G0W0 with spin-orbit coupling run on Sr₉Ca₁₇CdO₂₇ [R3m, No. 160] finished: theoretical Eg = 5.93 eV
DD-r2SCANH with spin-orbit coupling run on Sr₄SnO₆ [R3̄c, No. 167] finished: theoretical Eg = 5.99 eV
r2SCANh run on Ni₅ZrO₄(BO₃)₂ [Pnma, No. 62] finished: theoretical Eg = 3.87 eV
HSE06 run on In₇Te₁₀ [R32, No. 155] finished: theoretical Eg = 1.73 eV
DD-RSH-CAM with spin-orbit coupling run on CuAu-ordered GaAlAs₂ [P4̄m2, No. 115] finished: theoretical Eg = 1.94 eV
HSE06 run on LiAc₂TaO₆ [P2₁/c, No. 14] finished: theoretical Eg = 5.71 eV
GW (G0W0 from r2SCAN) run on CaNb₂O₄ [Pbcm, No. 57], start: r²SCAN finished: theoretical Eg = 2.09 eV
HSE06 run on Cd₂ZnTe₂Se [Cc, No. 9] finished: theoretical Eg = 1.61 eV
r2SCAN run on Ti₅In₂Al [I4/mmm, No. 139] finished: theoretical Eg = 0.00 eV
DD-RSH-CAM with spin-orbit coupling run on AgNbO₃ [C2/m, No. 12] finished: theoretical Eg = 4.04 eV [observed: AgNbO3 (Pbcm): band gap 2.8 eV (polycrystal, UV-vis absorption)]
HSE06 run on CaGa₂S₄ [Cccm, No. 66] finished: theoretical Eg = 3.79 eV [observed: CaGa2S4 (orthorhombic, Fddd): band gap 4.2 eV]
HSE06 run on pyrochlore Lu2Zr2O7 [Fd-3m] finished: theoretical Eg = 4.00 eV
r2SCAN+rVV10 run on Al₂CS [P4̄m2, No. 115] finished: theoretical Eg = 0.78 eV
r2SCAN+rVV10 run on Mo₃S₄ [R3̄, No. 148] finished: theoretical Eg = 0.00 eV [observed: band gap 0 eV (Mo6PbS8 type, a metal, no gap)]
HSE06 run on Na2MgGeTe4 [I-42m] finished: theoretical Eg = 0.95 eV
HSE06 run on rocksalt CdTe [Fm3̄m, No. 225] finished: theoretical Eg = 0.00 eV [observed: CdTe (cubic, F-43m): band gap 1.44 eV (direct)]